We ran PBEsol on YZn<sub>2</sub>Al (R-3m, rhombohedral) and found that its bulk modulus is 76 GPa. We ran OFR2 on MgSn<sub>5</sub> (P-62m, hexagonal) (+1.5% uniaxial strain parallel to [0001]) and found that its volume is 25 Å³/atom. When RhO<sub>2</sub>F<sub>6</sub> (P-1, triclinic) (at 4 GPa) is calculated with rVV10, the longest distance from Rh to its first shell of neighbours is 1.889 Å and the change in volume is -13.70 %. We ran WC+SOC on HfNbInAl (P4mm, tetragonal) and found that its density of states within about 0.2 eV of the Fermi level is 0.487 states/eV per atom and its mean Fermi velocity is 4.004 10⁵ m/s. When MoSnPb (Ima2, orthorhombic) is calculated with HSE06, the density of states within about 0.4 eV of the Fermi level is 0.318 states/eV per atom, the shear modulus (Hill average) is 85.67 GPa, the Young's modulus (Hill average) is 208.4 GPa, the highest zone-centre vibration of the computed cell is 215.2 cm⁻¹, the energy of mixing from MoSn2 and MoPb2 in the I4/mcm structure is 13.78 meV/atom and the Poisson's ratio (Hill average) is 0.216. When SbOCl (P4/nmm, tetragonal) is calculated with RS-DDH, the calculated smallest direct gap is 3.904 eV. When rocksalt TaC (Fm-3m, cubic) (biaxially strained by -0.5% in the (110) plane) is calculated with PBEsol, the density of states within about 0.2 eV of the Fermi level is 0.306 states/eV per atom, the mean Fermi velocity is 9.635 10⁵ m/s, the energy relative to the unstrained cell is 1.110 meV/atom and the mean in-plane stress, positive in tension is -3.385 GPa. When VAu4 (I4/m) is measured, the ordered moment is 1 μB (for V, pulsed-field magnetization). We ran LDA on VAu<sub>4</sub> (C2/m, monoclinic) and found that its density of states within about 0.4 eV of the Fermi level is 0.815 states/eV per atom and its largest spin moment on one atom is 1.766 μB.